| Crystal | Symmetry | System | Theory | Remark | Result | measured |
|---|---|---|---|---|---|---|
| MgCd2O3 | P3m1 | - | HSE06 hybrid DFT | - | calculated band gap 1.44 eV | - |
| TaPt | P4/nmm | under biaxial strain of -1.5% in the (100) plane | DFT (PBEsol) | - | calculated band gap 0.00 eV | unstrained TaPt (phase not stated): band gap 0 eV (a metal, no gap) |
| Sr3SSe2 | Immm | - | DFT (PBEsol) | without LO-TO splitting | highest zone-center phonon frequency 202 cm⁻¹ | - |
| Cs2KInBr4 | P2/m | pressurized to 4.5 GPa | PET-OMAD-S (machine-learned potential) | - | volume 33.1 Å³ per atom | - |
| Hf2Ru | P4/mmm | lattice parameters set to Ta2Ru values | HSE06 hybrid DFT | - | density of states within about 0.2 eV of the Fermi level 0.590 states/eV per atom | - |
| Ti2ZnAl3 | P6_3/mmc | - | PET-OMAD-S (machine-learned potential) | - | lowest optical phonon at the zone centre (negative if imaginary) 76.90 cm⁻¹ | - |
| V3Au2 | I4/mmm | - | SevenNet-l3i5 (machine-learned potential) | doubtful: it relaxed to a cell whose proportions differ from the given one's by over 8% | shear modulus (Hill average) 40.56 GPa; Young's modulus (Hill average) 113.6 GPa; elastic constant C11 224.7 GPa; elastic constant C12 174.2 GPa; elastic constant C13 176.9 GPa; elastic constant C33 205.7 GPa | - |
| MoPt5 | Cmmm | - | DFT (PBEsol) | - | lowest optical phonon at the zone centre (negative if imaginary) 95.99 cm⁻¹ | - |
| Ga2Al2N3As | P3m1 | at 5 GPa | HSE06 hybrid DFT | without LO-TO splitting | highest zone-center phonon frequency 737 cm⁻¹ | - |
| BaSr | P63/mmc | - | r²SCAN+SOC | - | volume 60.9 Å³ per atom | - |
| Ga2Te5 | I4/m | +2.25% [100] uniaxial strain | HSE06 hybrid DFT | without LO-TO splitting | highest zone-center phonon frequency 237 cm⁻¹ | - |
| RbO2Cl | Cmcm | +1% (001) biaxial strain, out-of-plane dimension fixed | HSE06 hybrid DFT | - | calculated smallest direct gap 4.699 eV | - |
| Ga2AlPSb2 | I-4m2 | - | DFT-LDA | - | volume 20.2 Å³ per atom | - |
| In2Al5Sb7 | I-4m2 | - | r2SCAN meta-GGA | - | density 4.657 g/cm³; mean distance to the nearest neighbour 2.702 Å; lattice constant a 4.442 Å; lattice constant c 43.97 Å; mean distance from the Sb site to its 4 nearest neighbours 2.721 Å | - |
| Be4GeSn | R-3m | - | HSE06 hybrid DFT | doubtful: it includes the strain energy of another functional's geometry | formation energy 0.42 eV per atom | - |
| Ca3TaN3 | Cmcm | - | r2SCAN meta-GGA | - | formation energy -1.25 eV per atom | - |
| Bi2SeS | R3m | - | DFT-LDA | - | calculated band gap 0.00 eV | - |
| BaSrGa2Al2 | P4mm | - | r²SCAN+SOC | - | calculated band gap 0.00 eV | - |
| SrB2PtO6 | R-3 | at 6 GPa | DFT (PBEsol) | - | static dielectric constant 8.4 | - |
| Sr2AuO2Br | R-3m | on the lattice of Ba2AuO2Br | HSE06 hybrid DFT | - | calculated band gap 3.76 eV | - |
| W5Ru | Cmmm | - | r2SCAN meta-GGA | - | volume 15.6 Å³ per atom | - |
| tiemannite (HgSe) | - | -1.5% [111] uniaxial strain | Stillinger-Weber (force field) | without LO-TO splitting | highest zone-center phonon frequency 218 cm⁻¹ | unstrained HgSe (F-43m): highest zone-centre phonon 133 cm⁻¹ (90 K, Raman scattering) |
| InGaSe3 | P2_1/m | - | rVV10 | - | formation energy -0.43 eV per atom | - |
| Sc2GeSi2 | P4/mbm | - | SG4 | - | formation energy -0.72 eV per atom | - |
| Mg2ZnTe3 | P6_3/mcm | - | SCAN | - | calculated smallest direct gap 1.286 eV | - |
| RbYSnBr6 | P312 | - | DFT (PBEsol) | - | elastic constant C13 7.94 GPa; elastic constant C33 7.98 GPa; elastic constant C44 4.79 GPa; Poisson's ratio (Hill average) 0.352; longitudinal speed of sound in a polycrystal 2.038 km/s; transverse speed of sound in a polycrystal 0.975 km/s | - |
| K2TeBr4I2 | I4/m | +3% (001) biaxial strain, out-of-plane dimension fixed | DFT (PBEsol) | - | static dielectric constant 10.9 | - |
| SrTiPt | P4/nmm | - | SevenNet-l3i5 (machine-learned potential) | - | bulk modulus 56 GPa | - |
| Ca2Cu4Te3Se | Cm | - | DD-r²SCANH | - | calculated band gap 1.69 eV | - |
| V4ZnSnC2 | P-6m2 | - | r2SCAN meta-GGA | - | lowest optical phonon at the zone centre (negative if imaginary) 83.35 cm⁻¹ | - |
| Be5MgS4Te2 | P3m1 | - | r2SCAN meta-GGA | - | formation energy -0.93 eV per atom | - |
| ZrTi4MoN6 | P3m1 | - | HSE12 | - | calculated band gap 0.00 eV | - |